PBEsol+DMFT gives Nb₂CS₂ (No. 166) (-1.6% uniaxial strain along [11-20]) a max. long-lived d moment (PM state) of 0.000 μB, a largest equal-time local magnetic moment of any d shell of 1.659 μB and a m*/m_band of 1.045. PBEsol gives CaYAg₂Sn₂ (No. 164) a computed E_gap of 0.00 eV. HSE06+BSE predicts that C4H5N3O2 (P1) (+3% uniaxial strain along [100]) has an electron–hole binding energy of the lowest direct excitonic state of 2.655 eV and a first bright exciton energy E_X of 2.261 eV. When unstrained AgCuS (room-temperature orthorhombic (beta), Cmc21) is measured, the band gap is 0.9 eV (optical diffuse reflectance). r²SCAN predicts that silver copper sulfide (AgCuS) (No. 63) (-3% biaxial strain in the (001) plane) has a computed E_gap of 0.28 eV. r²SCAN gives hexagonal SrNiO3 (P63/mmc) a mean atomic volume of 11.9 Å³/atom. PET-OMAD-S (machine-learned potential) gives K₂TaNbO₆ (No. 8) (-1% uniaxial strain along [001]) (remark: doubtful) a strain energy per atom of 1.220 meV atom⁻¹ and a uniaxial stress σ (positive in tension) of -3.289 GPa. PET-OMat-S (machine-learned potential) predicts that Al2PAs (P-3m1) has a frequency of the lowest Γ-point optical mode (negative values denote imaginary frequencies) of 32.61 1/cm. HSE06+BSE gives Lu₂TaNbO₈ (No. 3) (remark: doubtful) an electron–hole binding energy of the lowest direct excitonic state of 1.218 eV. HSE06 predicts that Ag₃InGa₂Se₆ (No. 12) (remark: doubtful: it includes the strain energy of another functional's geometry) has a ΔE_f of -0.39 eV/atom. PBEsol gives Ru₇Co (No. 225) (-0.8% biaxial strain in the (001) plane) a D(E) averaged from about 0.2 eV below to about 0.2 eV above E_F of 1.038 states/eV per atom, a strain energy per atom of 2.916 meV atom⁻¹ and a half-trace of the in-plane stress tensor (compression negative) of -4.587 GPa. SevenNet-0 (machine-learned potential) gives CdMg4O5 (I4/mmm) a ΔE_f of -2.32 eV/atom. MACE-MPA-0 (machine-learned potential) gives KScSiSe₂S₂ (No. 4) a mean atomic volume of 25.9 Å³/atom. PBEsol+DMFT gives γ''-NbNi₃ a max. long-lived d moment (PM state) of 0.100 μB, a largest equal-time local magnetic moment of any d shell of 1.742 μB and a m*/m_band of 1.255. When RhIn (Pm-3m) is measured, the volume is 16.32 Å³/atom (diffraction). MS-B86bl predicts that B2 RhIn has a mean atomic volume of 16.5 Å³/atom. PET-MAD-S 1.6+D3(BJ) (machine-learned potential) predicts that ZrPt₂Se₆ (No. 12) (remark: without LO-TO splitting) has a maximum zone-center phonon frequency (no LO-TO splitting) of 234 1/cm. PBEsol gives Sr₄Mg₄SnGe₃ (No. 6) a mean atomic volume of 26.1 Å³/atom.